ZrFe2Ga [No. 225] was studied in PBEsol, where its net magnetic moment μ equals 0.22 Bohr magnetons per atom.
Within HSE06, VFeSb [No. 194] (remark: doubtful) is found to have a net magnetic moment μ of 1.34 Bohr magnetons per atom.
Within r²SCAN, Er2AsO2 [No. 139] is found to have a net magnetic moment μ of 1.19 Bohr magnetons per atom.
Mo3Co2Ni [P-6m2] (on the lattice of Mo3Ru2Ni) was studied in WC (remark: doubtful), where its net magnetic moment μ equals 0.20 Bohr magnetons per atom.
CoCu2In2 [No. 156] was studied in WC, where its net magnetic moment μ equals 0.15 Bohr magnetons per atom.
Mo2Co3Ag [No. 187] was studied in AM05, where its net magnetic moment μ equals 0.34 Bohr magnetons per atom.
TiPd5Si4 [No. 123] was studied in r²SCAN, where its net magnetic moment μ equals 0.12 Bohr magnetons per atom.
Experiment gives Mn2CoGa (F-43m) a saturation moment per atom of 0.495 μB (polycrystal, 5 K, SQUID). Within PBEsol+SOC, Mn2CoGa [No. 216] is found to have a net magnetic moment μ of 1.81 Bohr magnetons per atom.
In the lab, CoPt (tetragonal, P4/mmm) shows a saturation moment per atom of 1.18 μB (low temperature). Within r²SCAN, CoPt [No. 51] is found to have a net magnetic moment μ of 1.27 Bohr magnetons per atom.
GdCu2In [No. 225] was studied in AM05, where its net magnetic moment μ equals 1.77 Bohr magnetons per atom.
Within r²SCAN+SOC, Co3Ge [No. 139] is found to have a net magnetic moment μ of 1.02 Bohr magnetons per atom.
Experiment gives CoPt3 (Pm-3m) a saturation moment per atom of 0.61 μB. Within GAM, CoPt3 [Pm-3m] is found to have a net magnetic moment μ of 0.88 Bohr magnetons per atom.
Within AM05, La2CrMoO8 [No. 5] (+1% uniaxial strain along [001]) is found to have a net magnetic moment μ of 0.17 Bohr magnetons per atom.
Measurements on MnNi3 (Pm-3m) find a saturation moment per atom of 1.1 μB (Cu3Au type, 0 K, ordered). L12 MnNi3 [Pm-3m] was studied in r²SCAN+SOC, where its net magnetic moment μ equals 1.38 Bohr magnetons per atom.
Within r²SCAN, Mn4Fe2Si3Ge3 [No. 44] is found to have a net magnetic moment μ of 0.99 Bohr magnetons per atom.
Sc3CoIn2 [P4/mmm] (+1.2% biaxial strain in the (110) plane) was studied in LDA, where its net magnetic moment μ equals 0.00 Bohr magnetons per atom.